[Boltzmann transport with scattering in proportion to the density of states (r²SCAN's bands fitted to HSE06's, with spin-orbit coupling)] Ag2GaInS4 in I-4, temperature: 600, bands: hse06, doping: 19: Seebeck coefficient with 10¹⁹ electrons per cm³ at 600 K, with scattering in proportion to the density of states = -132 μV/K, Seebeck coefficient with 10¹⁹ holes per cm³ at 600 K, with scattering in proportion to the density of states = 373 μV/K
[G0W0@r²SCAN, with spin-orbit coupling where it matters, at 300 K] CaBi2Ta2O9 in I4/mmm, start: r²SCAN, carriers: holes: density-of-states mass of the holes by G0W0 = 9.38 mₑ
[r2SCAN] Al4Au3Si2Th2 in Cmmm, (1 7 0) slab: surface energy = 1.41 J/m2
[r2SCAN] ordered Mg0.5Zn0.5S in Pna2_1, (0 1 0) slab: surface energy = 0.56 J/m2
[r²SCAN+rVV10] InLa2Te in Cmcm, (0 1 0) slab: surface energy = 0.57 J/m2
[HSE06] K3NaO8W2 in C2/c: net moment = 0.00 μB/atom
[r²SCAN+U] MnO2 in P-31m: net moment = 0.00 μB/atom
[r²SCAN+rVV10] FeMn3 in Pmmm: volume = 13.0 Å³/atom
[HSE06] Ga2Ge2O8Sr in P2_1/c: energy of formation = -2.11 eV/atom
[derived from Eliashberg theory (on r²SCAN's linear response, with PBEsol's spin-orbit correction)] HfZrN in P3m1: depairing current density without defects = 61.2 MA/cm²
[r²SCAN's bands fitted to HSE06's (with spin-orbit coupling)] NbO8ScSe2 in P2_1/c: band gap of the bands used, in HSE06 with spin-orbit coupling = 4.98 eV
[PBEsol] GeHfO4 in I4_1/a: volume = 10.3 Å³/atom; vs experimental value: volume = 10.34 Å³/atom (diffraction)
[HSE06, on the structure from r²SCAN, of the electrons alone, at long wavelengths] Ca2LaO6Ru in Pc: birefringence = 0.047, refractive index = 2.162
[r²SCAN+rVV10] In3Te in R-3m: shear modulus = 19 GPa, Young's modulus = 49 GPa
[r2SCAN] CoPt8 in I4/mmm, (110) surface: work function = 5.62 eV
[optB86b-vdW] Bi2ClO4Tm in P4/mmm: energy of formation = -2.23 eV/atom